DFT results

- HfTe2 [P-3m1], at 6 GPa: LDA N(E) within ~0.2 eV of E_F 0.325 states/eV per atom, mean Fermi velocity ⟨v_F⟩ 6.572 10⁵ m/s
- lanthanum iron aluminum oxide (La2FeAlO6) [P4/mmm]: r²SCAN (remark: doubtful) largest atomic spin magnetic moment 2.335 Bohr magnetons
- Co3NiSiPb [P3m1], [0001] axis strained uniaxially by -1.5%: GGA-PBEsol N(E) within ~0.2 eV of E_F 1.218 states/eV per atom, spin polarization ratio near the Fermi energy -42.61 %, largest atomic spin magnetic moment 0.830 Bohr magnetons, elastic strain energy 0.857 meV per atom, uniaxial stress (tension positive) -0.981 GPa
- ordered Sn0.5Ge0.5O [Cm]: rev-vdW-DF2 heat of formation -1.26 eV/atom
- La-Ir-In compound La2IrIn8 [P4/mmm]: optB88-vdW N(E) within ~0.4 eV of E_F 0.443 states/eV per atom
- molybdenum(IV) selenide (MoSe2), sheet, uniaxially strained in-plane by +2.4%, normal to a shortest lattice vector, remaining dimensions unchanged: GGA-PBE EA 4.03 eV
- Mn-Fe compound MnFe3 [P4/mmm], ε_biax = +1% in the (110) plane: RPBE net magnetization 1.95 μB/atom
- barium strontium zirconium oxide (BaSrZr2O6) [Imm2]: PET-OMat-S (machine-learned potential) volume 14.7 Å3/atom
- lanthanum yttrium aluminum oxide (LaYAl2O6) [I-42m], at a pressure of 16 GPa: GGA-PBEsol volumetric change -6.506 %
- InGaN2 [P3m1], -2.4% biaxial strain in the (0001) plane: GGA-PBEsol lattice strain perpendicular to the (0001) planes 1.438 %
- TiSi2O6 [C2], ε_biax = -1% in the (100) plane: GGA-PBE (remark: doubtful) hole effective mass (harmonic mean over directions) 3.040 m₀
- WRuP2Cl2 [P-6m2]: GGA-PBEsol N(E) within ~0.2 eV of E_F 0.462 states/eV per atom
- GaAl2As2P [Cm], [100] axis strained uniaxially by +2.4%: PET-OMAD-S (machine-learned potential) volume 22.3 Å3/atom
- ordered Al0.25Ga0.75P [P-43m]: HSE06@PBE calculated bandgap 2.26 eV
- alpha-trisilicon tetranitride, ε_biax = -0.8% in the (10-10) plane: GGA-PBE elastic strain energy 2.054 meV per atom, mean in-plane stress (negative in compression) -3.723 GPa
- ScZnTlC2 [P-4m2], at 15 GPa: RPBE volume 15.0 Å3/atom
- GaGeN2 [P6_3/mmc]: GGA-PBEsol ρ 5.995 g/cm³, mean nearest-neighbour distance 1.856 Å, a-axis length 3.114 Å, lattice constant c 11.24 Å, average of the 2 shortest interatomic distances from the Ge site 1.785 Å
- diindium trisulfide (In2S3) [R-3c], ε_biax = +1.6% in the (0001) plane: MACE-MPA-0 (machine-learned potential) wavenumber of the lowest-lying optical phonon at the Brillouin zone centre (negative if imaginary) 57.82 cm^-1
- ordered NiTe0.5Se0.5 [P-6m2]: GGA-PBEsol heat of formation -0.23 eV/atom
- cesium mercury selenide (Cs2HgSe) [Fm-3m]: PBE+D3(BJ) electron band mass 0.31 m₀
- ditantalum pentoxide (Ta2O5) [Pbam], (010) biaxial strain, ε_∥ = +2.4%, ε_⊥ = 0: HSE06@PBE calculated lowest direct bandgap 4.780 eV [expt.: unstrained Ta2O5 (Amm2): band gap 4.0 eV (powder, diffuse reflectance)]
- WSiC2 [P6_3mc], uniaxial ε_[11-20] = +3%, ε_⊥ = 0: GGA-PBE mean nearest-neighbour distance 1.955 Å, shortest W–neighbor distance in the first coordination shell 2.048 Å, largest W–ligand distance in the first coordination shell 2.144 Å
- K6S2HCl [C2]: GGA-PBE electron band mass 0.71 m₀
- barium lead tin oxide (BaPbSn2O6) [P4/mmm]: GGA-PBEsol modulus of rigidity (Hill average) 90.35 GPa, Young's modulus (Voigt–Reuss–Hill average) 227.5 GPa, C11 285.5 GPa, C12 94.61 GPa, C13 91.15 GPa